[DFT-PBEsol] Fe3Ni2 in P4/mmm, +1% (001) biaxial strain: net moment = 1.73 μB per atom [observed: unstrained Fe0.6Ni0.4 (alloy, Fm-3m): saturation moment per atom = 1.78 μB (magnetisation)]
[DFT-PBE] Fe3RhN in Pm-3m, +0.8% biaxial strain in the (111) plane: net moment = 1.47 μB per atom [observed: unstrained Fe3RhN (Pm-3m): saturation moment per atom = 1.66 μB (powder, saturation magnetisation)]